Simulation summary

compound & symmetry & case & method & remark & calculated E_gap [eV] & lab value \\
\hline
AlIrMnNi & Pmmm, no. 47 & - & HISS & doubtful: it relaxed to a cell whose proportions differ from the given one's by over 8% & 0.00 & - \\
Cs2FNbO3 & I4mm, no. 107 & on the lattice of Rb2NbO3F & hybrid DFT (HSE06) & - & 3.03 & - \\
Ga2BPAs2 & Imm2 & +2% biaxial strain in the (001) plane & SOGGA11-X & - & 2.73 & - \\
Ba4O12RuSn2Zr & R-3m, no. 166 & - & BEEF-vdW & - & 0.46 & - \\
KAlSeS & P1 & - & PBE0 & - & 4.74 & - \\
brannerite-type O6V2Zn & - & +1.5% biaxial strain in the (010) plane & hybrid DFT (HSE06) & - & 3.71 & unstrained O6V2Zn (C2/m): band gap 2.09 eV (powder, diffuse reflectance) \\
La2O6RuTi & P4/mmm, no. 123 & - & DFT (r2SCAN) & - & 0.00 & - \\
Mg2Sn2PAs3 & Pm & - & HSE12s & - & 0.34 & - \\
Al2AsSb & P-6m2, no. 187 & - & hybrid DFT (HSE06) & - & 0.00 & - \\
O8SnTi3 & Immm, no. 71 & - & DD-RSH-CAM & - & 4.34 & - \\
P2-type CoNaO2 & - & +3% shear strain between [1-100] and [0001] & hybrid DFT (HSE06) & doubtful: two programs disagree under PBEsol & 4.03 & - \\
Au2CoSn & F-43m, no. 216 & - & HISS & - & 0.00 & - \\
Ge4SnSTe4 & R-3m & - & DFT (r2SCAN) & - & 0.00 & - \\
S4SeTeTi3 & P3m1, no. 156 & on the lattice of Hf3S4SeTe & r²SCAN+D3(BJ) & - & 0.00 & - \\
HfSe6Sn2 & R-3, no. 148 & +2% biaxial strain in the (0001) plane & r²SCAN+rVV10 & - & 0.30 & - \\
HfFeMg4 & F-43m & - & DFT (PBEsol) & not the ground state & 0.00 & - \\
rhombohedral Bi2Se3 & - & +3% uniaxial strain along [1-100], other dimensions held & HSE06+D3 & - & 0.91 & unstrained Bi2Se3 (tetradymite, R-3m): band gap 0.27 eV (298 K) \\
Ge4SiC3 & P-6m2 & - & rev-vdW-DF2 & - & 0.00 & - \\
Al6AsNP4 & P3m1, no. 156 & - & evGW0@r²SCAN & - & 1.36 & - \\
GaInMgO6Zn2 & Pm, no. 6 & +1.5% biaxial strain in the (001) plane & mBJ & - & 2.31 & - \\
BiCuFe & P4/nmm, no. 129 & - & PBEsol+SOC & - & 0.00 & - \\
Fe2PtNiN & P4/mmm & at 10 GPa & WC & - & 0.00 & - \\
Ag3F7Hf & R3m, no. 160 & - & r²SCANh & - & 2.76 & - \\
Au3Co3In5Pd & P3m1, no. 156 & - & DFT (PBEsol) & - & 0.00 & - \\
Al5IrTi4 & P4/mmm, no. 123 & - & hybrid DFT (HSE06) & - & 0.00 & - \\
Ag2CaLi2Sb2 & R-3m, no. 166 & - & DFT (PBEsol) & - & 0.00 & - \\
F12MnSnTl4 & R-3m, no. 166 & at 2 GPa & hybrid DFT (HSE06) & - & 3.06 & - \\
AsGa5N2P2 & Imm2, no. 44 & - & evGW@r²SCAN & - & 1.59 & - \\
Cl9Cs4I3Pb4 & Pm, no. 6 & +2% biaxial strain in the (100) plane & DFT (PBEsol) & - & 2.50 & - \\
Cl2CrF4La & I4/mmm, no. 139 & spins ferromagnetic & r²SCAN-L & - & 2.13 & - \\
BaO6Sc2Sr2 & I4/mmm, no. 139 & - & WC & - & 1.91 & - \\
I4K3Rb & Cmmm, no. 65 & on the lattice of RbTl3I4 & evGW@r²SCAN & - & 7.00 & - \\